First-principles data

## Pb2BiTaO6 (P4/mmm), at 9 GPa
DFT (r2SCAN) results
mean atomic volume: 14.3 Å^3/atom

## Pr3Fe3Zn8Ga (Pm-3m)
DFT-PBE results
mean atomic volume: 18.8 Å^3/atom

## gamma-TiAl
MEAM (force field) results
mean atomic volume: 16.5 Å^3/atom

## CaPbTi2O6 (#25)
DFT-PBEsol results
mean atomic volume: 12.6 Å^3/atom

## rocksalt InSe
DFT (r2SCAN) results
mean atomic volume: 25.0 Å^3/atom

## Ag2Ga3 (#164)
DFT-PBEsol results
mean atomic volume: 18.3 Å^3/atom

## NbN (P63mc)
PET-OMat-S (machine-learned potential) results
mean atomic volume: 13.4 Å^3/atom
experimental value: NbN (Fm-3m): volume = 10.57 Å³/atom (diffraction)

## LiAuO (Fddd), at 20 GPa
PET-MAD-S 1.6 (machine-learned potential) results
mean atomic volume: 10.8 Å^3/atom

## Ru2Co2NiSi10 (#160), -1.5% [0001] uniaxial strain
SevenNet-0 (machine-learned potential) results
mean atomic volume: 13.8 Å^3/atom

## cinnabar HgTe
DFT (LDA) results
mean atomic volume: 29.0 Å^3/atom
experimental value: HgTe (F-43m): volume = 33.70 Å³/atom (diffraction)

## Ti2NbCP2 (#156)
SevenNet-l3i5 (machine-learned potential) results
mean atomic volume: 13.8 Å^3/atom

## C15 HfCo2, magnetic ordering: ferromagnetic
DFT-PBE results
mean atomic volume: 13.5 Å^3/atom
experimental value: HfCo2 (Fd-3m): volume = 13.68 Å³/atom (diffraction)

## Sc4InAlN6 (#8)
DFT-PBEsol results
mean atomic volume: 11.0 Å^3/atom

## fluorite-type CoSi2 (#225)
DFT-PBE results
mean atomic volume: 12.9 Å^3/atom
experimental value: volume = 12.87 Å³/atom (diffraction)

## Cd3B2Pb3C2 (P-6m2)
AM05 results
mean atomic volume: 19.0 Å^3/atom

## Sn2Pt2S7Se (#156), under biaxial strain of -1.5% in the (0001) plane
PBE+D3(BJ) results
mean atomic volume: 20.2 Å^3/atom